AK13 run on LiAuO₂ (Cmcm) finished: electron effective mass = 1.35 m_e
v2-sregTM run on Y₂AlInCl₈ (P1̄) (remark: doubtful) finished: electron effective mass = 0.98 m_e
HSE06 hybrid DFT run on BeHgS₂ (P4̄m2) finished: electron effective mass = 0.20 m_e
DFT-LDA run on Rb2NaRhI4Br2 (C2/m) finished: electron effective mass = 0.73 m_e
DFT (PBEsol) run on Li2AlInSeS3 (P1) finished: electron effective mass = 0.32 m_e
DFT (PBEsol) run on MgZn₅S₅Se (Cm) finished: electron effective mass = 0.17 m_e
TASK run on MgCdSSe (P3m1) finished: electron effective mass = 0.25 m_e
HLE16 run on Cd5HgS4Te2 (P1) finished: electron effective mass = 0.19 m_e
SG4 run on Rb2K2SrCa3Sb4 (Fmm2) finished: electron effective mass = 0.22 m_e
r2SCAN meta-GGA run on MgSrZn₂O₄ (I4̄2m) finished: electron effective mass = 0.28 m_e
DFT (PBEsol) run on LiBaBi (P6₃/mmc) finished: electron effective mass = 0.31 m_e
DFT (PBEsol) run on Zn₇S₂Te₅ (R3m) finished: electron effective mass = 0.11 m_e
r2SCAN meta-GGA run on Cd3Zn2Te5 (I-4m2) finished: electron effective mass = 0.10 m_e
r2SCAN meta-GGA run on CuAu-type copper indium sulfide finished: electron effective mass = 0.08 m_e [measured: CuInS2 (I-42d): electron mass = 0.16 m_e]
DFT-LDA run on Mg₂Cd₃Se₂Te₃ (Imm2) finished: electron effective mass = 0.09 m_e
MS1 run on RbLi₂F₃ (I4/mmm) finished: electron effective mass = 0.58 m_e
DFT (PBEsol) run on NaAg₃TiS₄ (P4̄3m) finished: electron effective mass = 0.62 m_e
MGGAC run on RbBa₂SbO (P4/mmm) finished: electron effective mass = 0.23 m_e
r2SCAN+D3(BJ)-ATM run on Sr₃Sc₂O₅Se (P4/mmm) finished: electron effective mass = 0.55 m_e
r2SCAN meta-GGA run on MgAgCl₃ (R3̄) finished: electron effective mass = 0.36 m_e
HSE06 hybrid DFT run on ScAlF6 (Fm-3m) (remark: doubtful) finished: electron effective mass = 6.23 m_e
MGGAC run on MgSnP₂O₈ (C2/m) finished: electron effective mass = 0.56 m_e
HSE06+D3(BJ) run on Y3H3I2ClBr3 (Cm) (remark: doubtful) finished: electron effective mass = 0.89 m_e
vdW-DF2 run on SrCdOTe (P63mc) finished: electron effective mass = 0.15 m_e
rVV10 run on Sn4Si3GeSe12 (P1) finished: electron effective mass = 0.91 m_e
DFT-LDA run on LuLiSTe (R3̄m) finished: electron effective mass = 0.73 m_e
DFT (PBEsol) run on Cu₄Si₂S₄TeSe (Cm) finished: electron effective mass = 0.29 m_e
PBEsol+U run on ScVO4 (Cmcm) finished: electron effective mass = 1.08 m_e
optPBE-vdW run on GeBiSe3 (P-31m) finished: electron effective mass = 0.11 m_e
WC run on SrO₃ (Aea2) finished: electron effective mass = 1.27 m_e
r2SCAN+SOC run on PdPtAgS₃ (C2/m) (remark: doubtful) finished: electron effective mass = 0.29 m_e
r2SCAN meta-GGA run on BaSrAg₂P₂ (P3̄m1) (remark: doubtful) finished: electron effective mass = 1.01 m_e